First-principles data

* PtScLiSi (F-43m, No. 216), -1% biaxial strain in the (001) plane: LDA (VWN) calculated bandgap 1.2 eV
* Rh4YLa3 (Cm, No. 8): HSE12+SOC V/N 23 A^3/atom
* FeSi-type CoSi, +1.5% uniaxial strain along [111]: GFN1-xTB (tight binding) wavenumber of the lowest-lying optical phonon at the Brillouin zone centre (negative if imaginary) 162.8 cm^-1
* Li6NBr3 (P-3m1, No. 164): DFT-PBEsol (remark: without LO-TO splitting) highest-frequency Γ mode without LO–TO splitting 677 cm^-1
* Bi2O2Se (I4/mmm, No. 139), -1.5% biaxial strain in the (110) plane: SCAN+rVV10 V/N 18 A^3/atom [experiment: unstrained Bi2O2Se (I4/mmm): volume 18.49 Å³/atom (diffraction)]
* Cr2Ni3Pt3 (Fmmm): AM05 calculated bandgap 0.0 eV
* InNbTi2 (Cmmm, No. 65): DFT-HSE06 calculated bandgap 0.0 eV
* In3CuSr2 (Cm, No. 8): DFT-PBEsol ΔHf -0.4 eV per atom